DFT results

tetragonal Al1 Mn3 (I4/mmm, No. 139), in the Mn₃Ga lattice by revPBE -> total magnetic moment per atom 0.45 Bohr magnetons per atom
monoclinic Mo2 Ta1 W5 (Pm, No. 6), biaxially strained by -2% in the (010) plane by GGA-PBEsol -> average DOS within approximately ±0.2 eV of the Fermi level 0.451 states/eV per atom, strain energy E_s 20.47 meV per atom, average in-plane stress (tensile positive) -10.76 GPa
orthorhombic Ni1 Pd1 Pt1 Ru1 (Pmmm, No. 47) by LAK (remark: doubtful: it includes the strain energy of another functional's geometry) -> formation energy from the elements 0.23 eV per atom
tetragonal Ba2 O6 Sn1 Ti1 (P4mm, No. 99), biaxially strained by -0.5% in the (001) plane by GGA-PBE -> volume 13.9 Å^3/atom
B2 MnRh, biaxially strained by -1% in the (001) plane by revPBE -> total magnetic moment per atom 2.05 Bohr magnetons per atom
tetragonal O4 Si1 Zr1 (P4̄m2, No. 115) by MACE-MPA-0 (machine-learned potential) -> formation energy from the elements -2.69 eV per atom; vs expt.: O4 Si1 Zr1 (phase not stated): formation enthalpy = -2033.4 kJ/mol (298 K)
δ-AuSn (P6₃/mmc, No. 194) by LAK -> average DOS within approximately ±0.2 eV of the Fermi level 0.309 states/eV per atom, average electron speed at the Fermi level 11.87 10⁵ m/s
Ti5CN4 (R-3m) by r²SCAN -> average DOS within approximately ±0.2 eV of the Fermi level 0.386 states/eV per atom
orthorhombic Hf2 La1 Na1 O6 (Imm2, No. 44) by HSE06@PBE -> calculated energy band gap 5.89 eV
cubic Mn1 O4 Ti2 (Fd3̄m, No. 227), [001] axis strained uniaxially by +2% by PET-OMat-S (machine-learned potential) -> volume 11.6 Å^3/atom
ZrHfSi2 (P21/m) by RPBE -> average DOS within approximately ±0.2 eV of the Fermi level 0.244 states/eV per atom
Sn5Ge4Pb (R3m) by SevenNet-l3i5 (machine-learned potential) (remark: without LO-TO splitting) -> highest phonon wavenumber at q = 0 (without LO–TO splitting) 223 cm-1
LaScFe4 (F-43m), +2% uniaxial strain along [001] by GGA-PBEsol -> volume 14.9 Å^3/atom
orthorhombic Se4 V1 W1 (Cmmm, No. 65) by DFT-LDA (remark: doubtful: it includes the strain energy of another functional's geometry) -> formation energy from the elements -0.31 eV per atom
hexagonal La2O3 (P-3m1), -1% biaxial strain in the (0001) plane by GGA-PBEsol (remark: without LO-TO splitting) -> highest phonon wavenumber at q = 0 (without LO–TO splitting) 441 cm-1; vs expt.: unstrained La2O3 (P-3m1): highest zone-centre phonon = 408 cm⁻¹ (single crystal, Raman spectroscopy)
W3Ti4MoSi8 (Pm), +1.6% biaxial strain in the (010) plane by SevenNet-l3i5 (machine-learned potential) -> volume 14.7 Å^3/atom